Calculated properties

Fe2O3 (ferric oxide) in Pna21 was studied in DFT-HSE06, where its magnetic moment equals 0.00 μB/atom. As measured, Fe2O3 (Pna21) has a saturation moment per atom of 0.09378 μB (nanostructure, 5 K, SQUID magnetometry).
Within DFT-r2SCAN, Na2CdS2 in C2/m is found to have a magnetic moment of 0.00 μB/atom.
KCu3O4 in P4/mmm was studied in r²SCANh, where its magnetic moment equals 0.00 μB/atom.
Pa2W2O11 in Cmm2 was studied in DFT-r2SCAN, where its magnetic moment equals 0.00 μB/atom.
Within DFT-HSE06, Ba3Ag3Bi2Sb in P-6m2 is found to have a magnetic moment of 0.00 μB/atom.
Within DFT-r2SCAN, Ba2SrUO6 in P21/c is found to have a magnetic moment of 0.00 μB/atom.
AcPtGe in P-6m2 was studied in DFT-r2SCAN, where its magnetic moment equals 0.00 μB/atom.
Within r²SCAN+rVV10, Li4TiS4 in I-42m is found to have a magnetic moment of 0.00 μB/atom.